| compound | space group | theory | V/N [A^3/atom] | experiment |
|---|---|---|---|---|
| GeSiO4 | Pc | MACE-MPA-0+D3(BJ) (machine-learned potential) | 15.2 | - |
| tetragonal Sr₂HfTiO₆ | I4/m, #87 | PBE+U | 13.2 | - |
| Nb12Al2GaSn | Fm-3 | PBEsol | 17.2 | - |
| monoclinic ordered Sn₀.₇₅Ge₀.₂₅O₂ | P2/m, #10 | PBEsol | 11.5 | - |
| Hg4Zn4SeS3Te4 | Pm | PET-MAD-S 1.6 (machine-learned potential) | 27.5 | - |
| 3R-niobium diselenide | - | LDA | 20.7 | volume 21.62 Å³/atom (diffraction) |
| ZrCrN2 | P-6m2 | PBEsol | 10.0 | - |
| tetragonal MnFe | P4/mmm, #123 | MEAM (force field) | 12.1 | - |
| monoclinic B₃N₂As | C2/m, #12 | PBE | 10.2 | - |
| delta-Ni₂Al₃ | - | PBE | 13.9 | - |
| Hf3ZrN4 | Pm-3m | PBEsol | 11.4 | - |
| tetragonal ordered GaP₀.₅Sb₀.₅ | P4̄m2, #115 | PBEsol | 24.0 | - |